DFT results

N6Nb5Ta [#25], -1% biaxial strain parallel to (100)
functional: DFT (PBEsol)
a-axis lattice constant: 2.951 Å
unit-cell edge length b: 8.482 Å
cell parameter along the c axis: 5.017 Å
density: 9.647 g cm⁻³
mean nearest-neighbour distance: 2.194 Å
shortest Ta nearest-neighbour distance: 2.187 Å

C3Ge2Pb [#156]
functional: DFT (r2SCAN)
a-axis lattice constant: 3.395 Å
cell parameter along the c axis: 8.669 Å
density: 7.455 g cm⁻³
mean nearest-neighbour distance: 1.907 Å
shortest Ge nearest-neighbour distance: 2.056 Å
longest center-to-vertex distance in the Ge coordination polyhedron: 2.085 Å

Ge2SiSn [#156]
functional: DFT (PBE)
a-axis lattice constant: 4.177 Å
cell parameter along the c axis: 13.72 Å
density: 4.680 g cm⁻³
mean nearest-neighbour distance: 2.510 Å
shortest Ge nearest-neighbour distance: 2.419 Å
longest center-to-vertex distance in the Ge coordination polyhedron: 2.683 Å

SnSi5C6 [P3m1], -1.5% uniaxial strain along [0001]
functional: DFT (PBEsol)
a-axis lattice constant: 3.164 Å
cell parameter along the c axis: 15.34 Å
density: 4.135 g cm⁻³
mean nearest-neighbour distance: 1.881 Å
shortest Si nearest-neighbour distance: 1.826 Å
longest center-to-vertex distance in the Si coordination polyhedron: 1.924 Å

NaLaHfZrO6 [I-4]
functional: DFT (r2SCAN)
a-axis lattice constant: 5.678 Å
cell parameter along the c axis: 8.292 Å
density: 6.555 g cm⁻³
mean nearest-neighbour distance: 2.163 Å

W5MoN6 [P-6m2]
functional: DFT (PBE)
a-axis lattice constant: 2.870 Å
cell parameter along the c axis: 17.42 Å
density: 14.69 g cm⁻³
mean nearest-neighbour distance: 2.190 Å
shortest W nearest-neighbour distance: 2.158 Å
longest center-to-vertex distance in the W coordination polyhedron: 2.213 Å

Al4SSe3 [#156], -1.5% biaxial strain parallel to (0001)
functional: PBE+D3(BJ)
a-axis lattice constant: 3.629 Å
cell parameter along the c axis: 16.25 Å
density: 3.378 g cm⁻³
mean nearest-neighbour distance: 2.402 Å
shortest Al nearest-neighbour distance: 2.335 Å
longest center-to-vertex distance in the Al coordination polyhedron: 2.568 Å

PbCaSn2O6 [P4/mmm], at 12 GPa
functional: DFT (PBE)
a-axis lattice constant: 4.002 Å
cell parameter along the c axis: 8.006 Å
density: 7.521 g cm⁻³
mean nearest-neighbour distance: 2.158 Å
shortest Sn nearest-neighbour distance: 1.983 Å
longest center-to-vertex distance in the Sn coordination polyhedron: 2.020 Å

CoCu3Ni2Sn2 [#6], uniaxially strained by -1.5% along [100]
functional: DFT (PBEsol)
a-axis lattice constant: 4.629 Å
unit-cell edge length b: 4.260 Å
cell parameter along the c axis: 5.238 Å
density: 9.717 g cm⁻³
mean nearest-neighbour distance: 2.568 Å
shortest Co nearest-neighbour distance: 2.580 Å

Ag2AuSn3 [#42], uniaxially strained by -1% along [100]
functional: DFT (PBEsol)
a-axis lattice constant: 5.489 Å
unit-cell edge length b: 9.635 Å
cell parameter along the c axis: 9.582 Å
density: 10.08 g cm⁻³
mean nearest-neighbour distance: 2.831 Å
shortest Au nearest-neighbour distance: 2.852 Å

CuSnO2 [P4mm], -2.4% biaxial strain in the (001) plane
functional: PBE+D3(BJ)
a-axis lattice constant: 3.738 Å
mean nearest-neighbour distance: 1.995 Å
shortest O nearest-neighbour distance: 1.913 Å
longest center-to-vertex distance in the O coordination polyhedron: 1.913 Å

CoNiGeSi [Pmm2]
functional: DFT (r2SCAN)
a-axis lattice constant: 2.964 Å
unit-cell edge length b: 3.360 Å
cell parameter along the c axis: 4.764 Å
density: 7.643 g cm⁻³
mean nearest-neighbour distance: 2.347 Å
shortest Co nearest-neighbour distance: 2.368 Å

LaMnSi [#129], opposite spins on successive (001) layers
functional: DFT (PBEsol)
a-axis lattice constant: 3.979 Å
cell parameter along the c axis: 7.511 Å
density: 6.197 g cm⁻³
mean nearest-neighbour distance: 2.598 Å
experimental value: LaMnSi (P4/nmm): a = 4.181 Å

CGeSnTi [#25], +1% biaxial strain parallel to (001)
functional: DFT (PBE)
a-axis lattice constant: 3.493 Å
unit-cell edge length b: 3.523 Å
cell parameter along the c axis: 6.470 Å
density: 5.240 g cm⁻³
mean nearest-neighbour distance: 2.228 Å
shortest C nearest-neighbour distance: 2.027 Å

Ni5Pt [#47], uniaxially strained by -1% along [001]
functional: DFT (PBE)
a-axis lattice constant: 2.601 Å
unit-cell edge length b: 3.559 Å
cell parameter along the c axis: 7.625 Å
density: 11.49 g cm⁻³
mean nearest-neighbour distance: 2.457 Å
shortest Pt nearest-neighbour distance: 2.599 Å

zinc blende cadmium telluride
functional: DFT (PBEsol)
a-axis lattice constant: 6.493 Å
density: 5.824 g cm⁻³
mean nearest-neighbour distance: 2.812 Å
shortest Cd nearest-neighbour distance: 2.812 Å
longest center-to-vertex distance in the Cd coordination polyhedron: 2.812 Å
experimental value: a = 6.482 Å (zincblende, 298 K), density = 5.85 g/cm³ (polycrystal, hot-pressed)

TaNbCSi [R3m]
functional: DFT (PBE)
a-axis lattice constant: 3.160 Å
cell parameter along the c axis: 19.70 Å
density: 9.175 g cm⁻³
mean nearest-neighbour distance: 2.326 Å

InGaN2 [Pmc21]
functional: DFT (PBE)
a-axis lattice constant: 3.376 Å
unit-cell edge length b: 5.904 Å
cell parameter along the c axis: 5.506 Å
density: 6.432 g cm⁻³
mean nearest-neighbour distance: 2.021 Å
shortest In nearest-neighbour distance: 2.150 Å

iron (Fe) [#139]
functional: DFT (PBE)
a-axis lattice constant: 2.419 Å
cell parameter along the c axis: 3.680 Å
density: 8.614 g cm⁻³
mean nearest-neighbour distance: 2.419 Å
shortest Fe nearest-neighbour distance: 2.419 Å
longest center-to-vertex distance in the Fe coordination polyhedron: 2.512 Å
experimental value: Fe (Im-3m): density = 7.8 g/cm³ (99.98% pure)

Fe9Pt2Pd [P4/mmm]
functional: DFT (PBE)
a-axis lattice constant: 3.708 Å
cell parameter along the c axis: 11.36 Å
density: 10.63 g cm⁻³
mean nearest-neighbour distance: 2.622 Å
shortest Fe nearest-neighbour distance: 2.622 Å
longest center-to-vertex distance in the Fe coordination polyhedron: 2.654 Å

CrN2Ti [#164]
functional: DFT (PBEsol)
a-axis lattice constant: 2.955 Å
cell parameter along the c axis: 14.10 Å
density: 5.975 g cm⁻³
mean nearest-neighbour distance: 2.058 Å
shortest Ti nearest-neighbour distance: 2.082 Å
longest center-to-vertex distance in the Ti coordination polyhedron: 2.102 Å

GeSc2SeTe3 [#44], uniaxially strained by -0.8% along [010]
functional: DFT (r2SCAN)
a-axis lattice constant: 5.792 Å
unit-cell edge length b: 5.772 Å
density: 5.323 g cm⁻³

BGaSb2 [#115], 4 GPa
functional: DFT (PBE)
a-axis lattice constant: 3.946 Å
cell parameter along the c axis: 5.776 Å
density: 5.982 g cm⁻³
mean nearest-neighbour distance: 2.391 Å

NbO8TaY2 [#5], -0.75% biaxial strain parallel to (100)
functional: DFT (PBEsol)
a-axis lattice constant: 6.951 Å
unit-cell edge length b: 10.82 Å
cell parameter along the c axis: 5.009 Å
density: 6.708 g cm⁻³
mean nearest-neighbour distance: 1.958 Å
shortest O nearest-neighbour distance: 1.849 Å